First-principles data

KLaZrTiO₆ (space group P2/m, #10) by HSE → computed smallest direct gap 3.958 eV
HfO2 (space group P42/nmc), +1.6% biaxial strain in the (001) plane by r²SCAN → computed smallest direct gap 4.591 eV [experiment: unstrained HfO2 (phase not stated): smallest direct gap 5.9 eV]
SrPbTi2O6 (space group Amm2), -1% biaxial strain in the (001) plane by GGA-PBE → computed smallest direct gap 1.808 eV
cubic perovskite RbCdF₃, [001], [110] shear strain component = +2.25% by HSE06@PBE → computed smallest direct gap 6.904 eV
ordered PbSe₀.₅Te₀.₅ (space group P4̄m2, #115) by HSE06@PBE → computed smallest direct gap 1.111 eV [experiment: PbSe0.5Te0.5 (alloy, Fm-3m): band gap 0.3 eV (300 K, optical gap)]
cubic ZrO₂ (space group Fm3̄m, #225) by LDA → computed smallest direct gap 3.729 eV [experiment: ZrO2 (monoclinic, P21/c): smallest direct gap 5.3 eV (electron energy loss spectroscopy)]
HfZrSeS3O2, sheet, +2% biaxial strain in its plane by LDA → computed smallest direct gap 1.442 eV
MoSSe (space group P3m1, #156), +1.5% (0001) biaxial strain by PBE+D3(BJ) → computed smallest direct gap 0.718 eV
ordered Mg₀.₅Cd₀.₂₅Zn₀.₂₅O (space group Pm, #6), -0.8% (001) biaxial strain by AM05 → computed smallest direct gap 1.274 eV
In2GaAlSe6 (space group Cm) by PBE0@PBE → computed smallest direct gap 2.126 eV
GeZr2O6 (space group C222), on the lattice of GeTi2O6 by HSE → computed smallest direct gap 6.081 eV
SnPtS4 (space group P2/m), at 2 GPa by HSE06@PBE → computed smallest direct gap 1.237 eV
KCu₃O₂ (space group R3̄m, #166), with the lattice vectors of AgCu₃O₂ by HSE → computed smallest direct gap 3.782 eV
Pt₃S₃Te₂Se, two-dimensional (2D) nanosheet, +2% in-plane biaxial strain by LDA → computed smallest direct gap 1.169 eV
ordered ZnSe₀.₇₅Te₀.₂₅ (space group P3m1, #156) by HSE → computed smallest direct gap 1.612 eV
α-cristobalite SiO₂, +2.4% (001) biaxial strain by GGA-PBEsol → computed smallest direct gap 5.471 eV [experiment: unstrained SiO2 (P42/mnm): optical gap 8.75 eV (single crystal, 290 K, optical absorption threshold)]
HfTiO4 (space group C2/m), +4.5% biaxial strain in the (001) plane, other dimensions held by r²SCAN → computed smallest direct gap 3.537 eV
TlScF₄ (space group P4/mmm, #123) by GW (G0W0 from LDA) → computed smallest direct gap 7.357 eV
Ga4Te2SeS (space group P3m1), -2.4% biaxial strain in the (0001) plane by GW (G0W0 from PBE) → computed smallest direct gap 0.990 eV
Na₂PtCl₆ (space group Fm3̄m, #225) by TASK → computed smallest direct gap 2.235 eV
GeSi2 (space group P3m1) by revPBE → computed smallest direct gap 0.573 eV
ScGe2SbTe5 (space group P3m1), +2% biaxial strain in the (0001) plane by GLLB-SC → computed smallest direct gap 0.682 eV
ordered GaP₀.₅As₀.₅ (space group Cm, #8) by HSE06@PBE → computed smallest direct gap 1.684 eV [experiment: GaP0.5As0.5 (alloy, F-43m): smallest direct gap 2.04 eV (polycrystal, 1e+17 carriers per cm³, 300 K, electroreflectance)]
ordered Mg₀.₅Cd₀.₅In₂Te₄ (space group F4̄3m, #216) by rSCAN → computed smallest direct gap 0.503 eV